First-principles data

Compound  Space group  System  experiment  Functional  Remark  Result
brunogeierite (Fe2GeO4)  -  -  -  r²SCAN  -  E_f -1.55 eV per atom
tetragonal CrNb2B2  P4/mbm, No. 127  -  -  r²SCAN  -  bulk modulus K 267 GPa
monoclinic Co2CuSiO5  C2/m, No. 12  -  -  r2SCAN+U  -  largest site-resolved magnetic moment 2.60 μ_B; magnetization 0.00 T; energy by which FM order is favored over the best competing order -21 meV per magnetic atom
trigonal In4Sc2O9  P-3c1, No. 165  -  -  r2SCANh  -  calculated VBM–CBM gap 3.94 eV
chalcopyrite ZnGeP2  -  -  -  r²SCAN  -  r2SCAN Boltzmann-transport lattice thermal conductivity κ_l along the best-conducting direction at 300 K 41.68 W/mK
cubic CdNd3O  Pm-3m, No. 221  -  -  r²SCAN  -  theoretical density 7.59 g/cm3; signed distance to the hull of all other phases (positive above) -57 meV atom⁻¹; DOS(E_F) 0.53 per eV per atom
tetragonal GaZn2Mn  P4/mmm, No. 123  -  -  r2SCAN, with independent particles  -  extinction coefficient k of the film at 193 nm 2.59; film n at 193 nm 0.88
orthorhombic CClF3(201) slab  Cmc2_1, No. 36  -  -  r2SCAN+rVV10  -  specific surface energy 0.10 J/m2
MoAl4  Cmmm  -  -  r²SCAN  -  √⟨v_F²⟩ 5.22 10⁵ m/s; ω_p (E ∥ a) 3.59 eV; ω_p,b 5.02 eV; ħω_p,c 6.44 eV
orthorhombic SnMnCaO4  Pnma, No. 62  -  -  r2SCAN+U with independent particles and r2SCAN+U's gap, where absorption reaches 1 per μm  0.80 eV above the gap  threshold energy hν for an absorption coefficient of 1 per micron 1.32 eV
monoclinic Nb5TiC4  C2/m, No. 12  -  -  r²SCAN  -  bulk modulus K 235 GPa
orthorhombic AlCrB  Cmcm, No. 63  -  -  r²SCAN  -  theoretical density 4.91 g/cm3; signed distance to the hull of all other phases (positive above) 1 meV atom⁻¹; crystal binding energy relative to isolated atoms 4.75 eV per atom; DOS(E_F) 0.27 per eV per atom
tetragonal Ir4Fe  I4/m, No. 87  -  -  Meep, on r2SCAN  -  wire-grid polarizer extinction ratio at 248 nm 25.7 dB; wire-grid transmittance T at λ = 248 nm 57 %
monoclinic PbS3  P2_1/m, No. 11  wavelength: 400, thickness: 2500, diameter: 30, bias: 5, gap: HSE06, bands: semilocal  -  a photodiode's simulation (drift-diffusion, with HSE06's gap and AMSET on r2SCAN's bands)  -  photodiode f_3dB 0.70 GHz; quantum efficiency η at λ = 400 nm 100 %; bandwidth-efficiency product 0.70 GHz; saturation photocurrent density 97.5 A/cm²
orthorhombic InBiBa2Se5  Cmc2_1, No. 36  -  -  Boltzmann equation in r2SCAN+rVV10  -  fractional contribution of intermode tunnelling to κ_ph at T = 300 K from the phonon Boltzmann equation in r2SCAN 11.07 %; r2SCAN Boltzmann-transport lattice thermal conductivity anisotropy (highest/lowest direction) at 300 K 2.97; lattice thermal conductivity along the least conductive direction at 300 K (BTE, r2SCAN) 0.72 W/mK; average frequency-normalised phonon linewidth at 300 K (Boltzmann transport, r2SCAN) 2.22 %; mean κ_lat at T = 300 K obtained by solving the phonon Boltzmann equation with r2SCAN force constants 1.24 W/mK; average κ_lat (r2SCAN+vdW, 300 K, grain size 20 nm) 0.697 W/mK
Ca3Ag2In9  Immm  -  -  r²SCAN  -  E_f -0.39 eV per atom
Gd2BiO2  I4/mmm  (101) surface  -  r²SCAN  -  vacuum work function 3.43 eV
columbite Nb2NiO6(310) slab  -  -  -  r2SCAN+U  -  specific surface energy 1.12 J/m2
Nd5GeSe4  I4/m  -  -  r²SCAN  -  E_f -1.97 eV per atom
MnCu3  Pm-3m  -  -  r²SCAN  -  largest site-resolved magnetic moment 3.94 μ_B; magnetization 0.00 T; Fermi-level spin polarization magnitude 0.00 %; energy by which FM order is favored over the best competing order -58 meV per magnetic atom
orthorhombic SnTiSb  Fddd, No. 70  -  volume 21.56 Å³/atom (diffraction)  PBEsol  -  V/N 21.1 Å^3/atom
monoclinic Fe11Mo6C5(001) slab  C2/m, No. 12  -  -  r²SCAN  -  specific surface energy 2.48 J/m2
CuAu-type InAgS2  -  -  -  r²SCAN  -  r2SCAN Boltzmann-transport lattice thermal conductivity κ_l along the best-conducting direction at 300 K 1.74 W/mK
cubic Ta4Ca3O12  Im-3m, No. 229  -  -  r²SCAN  -  calculated VBM–CBM gap 0.00 eV
orthorhombic Sn4Pt  Ccce, No. 68  -  -  r²SCAN  -  bulk modulus K 71 GPa
CuInAl4S8  R3m  -  -  r²SCAN  -  calculated VBM–CBM gap 1.32 eV
orthorhombic Be4Pt5Na  Pmmm, No. 47  -  -  r²SCAN  -  theoretical density 11.15 g/cm3; signed distance to the hull of all other phases (positive above) 248 meV atom⁻¹; crystal binding energy relative to isolated atoms 4.91 eV per atom; DOS(E_F) 0.30 per eV per atom
LaSnO  P4/nmm  -  -  Boltzmann equation in r2SCAN+rVV10  without scattering by electrons; metallic, and in good metals electrons carry most of the heat; the lattice part leaves out scattering by electrons, so may be too high  electronic thermal conductivity at 300 K from the Wiedemann–Franz law (r2SCAN) 16.00 W/mK; r2SCAN Boltzmann-transport lattice thermal conductivity anisotropy (highest/lowest direction) at 300 K 4.20; lattice thermal conductivity along the least conductive direction at 300 K (BTE, r2SCAN) 1.00 W/mK; mean κ_lat at T = 300 K obtained by solving the phonon Boltzmann equation with r2SCAN force constants 3.13 W/mK
GdAg4Cd  F-43m  -  -  r²SCAN  -  G-modulus 36 GPa; E-modulus 95 GPa
rhombohedral GaMg2SbO6  R3, No. 146  -  -  r²SCAN  -  r2SCAN Boltzmann-transport lattice thermal conductivity κ_l along the best-conducting direction at 300 K 13.64 W/mK
Ti5Ir  Cmmm  -  -  r²SCAN  -  bulk modulus K 137 GPa
trigonal Bi2SrO6  P-31m, No. 162  -  -  PBEsol, with HSE06's band energies  -  electron weighted mobility μ_w (mobility × DOS mass^(3/2)) 21 cm²/Vs; μ_e along c 51 cm²/Vs